MgHg2S3 (P3m1, #156) / DFT (r2SCAN) (remark: without LO-TO splitting) / highest-frequency Γ mode without LO–TO splitting 347 cm⁻¹
ZrPtSi (Pnma) / DFT (PBE) (remark: without LO-TO splitting) / highest-frequency Γ mode without LO–TO splitting 371 cm⁻¹
ordered In0.5Ga0.5Te (R3m, #160) / DFT-LDA (remark: without LO-TO splitting) / highest-frequency Γ mode without LO–TO splitting 253 cm⁻¹
ZrPt (Pm-3m, #221) / DFT (PBE) (remark: without LO-TO splitting) / highest-frequency Γ mode without LO–TO splitting 117 cm⁻¹
Cu2MgHfS4 (P-3m1) / MACE-MPA-0 (machine-learned potential) (remark: without LO-TO splitting) / highest-frequency Γ mode without LO–TO splitting 459 cm⁻¹
CoNiTe2 (P-3m1, #164), under uniaxial strain of -2% in the [0001] direction / SevenNet-l3i5 (machine-learned potential) (remark: without LO-TO splitting) / highest-frequency Γ mode without LO–TO splitting 228 cm⁻¹
ZrSi3 (I4/mmm, #139) / DFT (PBE) (remark: without LO-TO splitting) / highest-frequency Γ mode without LO–TO splitting 328 cm⁻¹
MnFeNi6 (P4/mmm) / MEAM (force field) (remark: without LO-TO splitting) / highest-frequency Γ mode without LO–TO splitting 306 cm⁻¹
TiSi3Ge4 (P-43m, #215) / DFT (PBE) (remark: without LO-TO splitting) / highest-frequency Γ mode without LO–TO splitting 356 cm⁻¹
InB3Sb4 (P-43m) / RPBE+D3 (remark: without LO-TO splitting) / highest-frequency Γ mode without LO–TO splitting 507 cm⁻¹
barium monoxide (BaO) (P4/nmm, #129), fixed PbO cell / DFT-LDA (remark: without LO-TO splitting) / highest-frequency Γ mode without LO–TO splitting 470 cm⁻¹; vs measured: unstrained BaO (Fm-3m): highest zone-centre phonon 146 cm⁻¹ (infrared TO mode)
TaNbCSi (R3m) / PET-OMAD-S (machine-learned potential) (remark: without LO-TO splitting) / highest-frequency Γ mode without LO–TO splitting 665 cm⁻¹